DFT results

crystal; space group; system; theory; remark; result; experiment
TiSn₂S₆; C2/m; isolated sheet, layer count 2; LDA; -; hole eff. mass (directional harmonic avg.) 0.309 m_e; -
Sc₂GeSiO₇; Cm; -; PBEsol; doubtful; hole eff. mass (directional harmonic avg.) 2.755 m_e; -
ordered InSe₀.₅S₀.₅; P3m1; -; PBE+D3(BJ); -; hole eff. mass (directional harmonic avg.) 0.190 m_e; -
Ge₃SnSi₂N₈; Pm; -; r²SCAN; -; hole eff. mass (directional harmonic avg.) 1.531 m_e; -
3R-molybdenum disulfide; R3m; -; LDA; -; hole eff. mass (directional harmonic avg.) 0.660 m_e; MoS2 (2H, P63/mmc): hole mass 0.8 m_e (in the basal plane, 20 K, ARPES)
Mg₂GeSiN₄; Pc; -; GLLB-SC; -; hole eff. mass (directional harmonic avg.) 1.895 m_e; -
Li4AgCuSb2; R3m; -; vdW-DF-C09; -; hole eff. mass (directional harmonic avg.) 0.102 m_e; -
ordered Mg₀.₆Zn₀.₄O; C2/m; -; PBEsol; doubtful; hole eff. mass (directional harmonic avg.) 0.965 m_e; -
2H-WS2; P63/mmc; sheet, 2 layers; vdW-DF2; -; hole eff. mass (directional harmonic avg.) 0.905 m_e; -
MgPb₃O₄; I4mm; -; LDA; -; "hole eff. mass (directional harmonic avg.) 4.275 m_e; ω_max(Γ) of the simulation cell 530.1 cm-1"; -
4H-gallium selenide; -; -; PBEsol+D3(BJ); -; hole eff. mass (directional harmonic avg.) 0.236 m_e; GaSe (P63mc): hole mass 1.33 m_e (film, 2 layers, in the basal plane, room-temperature ARPES)
Lu₂Si₄TaNbO₁₆; P4̄m2; -; LDA; -; hole eff. mass (directional harmonic avg.) 2.408 m_e; -